At the first-order quasi-harmonic phonons in HSE06 (with r²SCAN's k-mesh correction) level, double perovskite tricalcium tungstate shows a mean atomic volume at room temperature from the HSE06 hybrid functional with lattice vibrations included of 13.02 Å³/atom and a fraction of the positive contribution to thermal expansion canceled by modes with negative Grüneisen parameters at room temperature (HSE06) of 0.00 %. In experiments on Ca3WO6 (P21/c), the volume is 12.91 Å³/atom (diffraction).